Simulation summary

1. Hg2Zr5N4 (space group R-3m, no. 166): r2SCAN heat of formation -1.45 eV per atom
2. PaON (space group P4/nmm, no. 129): r²SCAN+D4 calculated electronic band gap 1.97 eV
3. Rb2SbCl6 (space group P4/mmm, no. 123): HSE06 magnetization M 0.00 μ_B/atom
4. KLiY2O4 (space group P2/m, no. 10): r2SCAN magnetization M 0.00 μ_B/atom
5. Ba2PtH (space group P-3m1, no. 164): r²SCAN+rVV10 magnetization M 0.00 μ_B/atom
6. HfNiCuSi2 (space group P4/nmm): r2SCAN magnetization M 0.00 μ_B/atom
7. CsCl-type CsH (space group Pm-3m): r2SCAN heat of formation -0.25 eV per atom [observed: CsH (Fm-3m): formation enthalpy -54.2 kJ/mol (at 298 K, from a table of recommended values)]
8. WS2 with 30% WSe2, doped with 10^19 cm⁻³ Ta, grown at 900 °C with anion share 0: VASP (PBEsol with hybrid band edges) log10 of the hole concentration in cm⁻³ 17.76, log₁₀ solid solubility (cm⁻³) 20.51, supersaturation (μ − μ_sat) -0.818 eV
9. CsCaHfF7 (space group Imma): r2SCAN heat of formation -3.91 eV per atom
10. GaN, doped with 10^15.2 cm⁻³ Mg, grown at 800 °C with anion share 1: our DFT code (r²SCAN) EF (T = 300 K) 0.287 eV, thermal ionisation energy of the acceptor 0.218 eV
11. CsAcOs4P4 (space group P4/mmm, no. 123): PBE volume 21.3 Å3/atom
12. Rb2Pd3S4 (space group Fmmm, no. 69), phosphorus at the sulfur position: the study of a defect (r²SCAN, against HSE06's band edges) formation energy of the defect with the Fermi level at mid-gap, under growth conditions that favour it 1.58 eV
13. defect chalcopyrite zinc aluminum telluride: an optimally tuned hybrid (PBE-based) tuned short-range Fock exchange fraction α 34.6 %, WF spread Ω for the orbital used to tune the hybrid 3.40 Å²
14. Pb5Sn2Te8 (0001) (space group P-3m1, no. 164): r2SCAN work function φ 5.30 eV
15. PrCo2In (space group Pmma, no. 51): r2SCAN volume 19.7 Å3/atom
16. MoS2: monolayer MoS2 with 3 O added, structure 8b0dd1: r2SCAN E_rel (start = 0) -1.25 eV